DFT results

We ran r²SCAN on Sc₂AuGa₃ (P3m1, #156) and found that its formation enthalpy is -0.7 eV atom⁻¹. We ran vdW-DF3-opt2 on In3Al2P3As2 (Cm) (remark: doubtful: it includes the strain energy of another functional's geometry) and found that its formation enthalpy is -0.4 eV atom⁻¹. We ran PET-OMAD-S (machine-learned potential) on Li2NbF6 (P-31m) and found that its compression modulus is 59 GPa. We ran AM05 on Y₂Zr₂O₇ pyrochlore and found that its calculated lowest direct bandgap is 2.934 eV. We ran SevenNet-l3i5 (machine-learned potential) on IrPtAg2Al4 (P4mm) (remark: without LO-TO splitting) and found that its maximum zone-center phonon frequency (no LO-TO splitting) is 385 1/cm. We ran GGA-PBEsol on Ti₃Cu₄ (I4/mmm, #139) (-0.8% uniaxial strain along [001]) and found that its volume per atom is 13 Å³/atom. In the lab, unstrained Ti3Cu4 (I4/mmm) shows a volume of 13.86 Å³/atom (diffraction). When BaLi₄Sb₂ (R3̄m, #166) is calculated with PET-MAD-S 1.6 (machine-learned potential) (remark: without LO-TO splitting), the maximum zone-center phonon frequency (no LO-TO splitting) is 364 1/cm. When InAlO₃ (R3c, #161) is calculated with GGA-PBEsol, the C13 is 92.27 GPa, the C33 is 252.3 GPa, the C44 is 92.93 GPa, the polycrystalline Poisson's ratio ν (Hill average) is 0.264, the speed of sound (longitudinal, polycrystalline) is 7.155 km/s and the polycrystalline shear wave velocity is 4.050 km/s. We ran GGA-PBEsol on Heusler MnNi₂Sb and found that its maximum local spin moment is 3.493 μB. We ran SCAN0 on Sc₂GeTe₄ (C2/m, #12) and found that its calculated lowest direct bandgap is 2.037 eV. When Al₃PAsSb (P3m1, #156) is calculated with PET-OMat-S (machine-learned potential) (remark: without LO-TO splitting), the maximum zone-center phonon frequency (no LO-TO splitting) is 409 1/cm. When ordered Cd₀.₂₅Mg₀.₇₅O (R3̄m, #166) is calculated with PBEsol+SOC, the calculated lowest direct bandgap is 2.342 eV.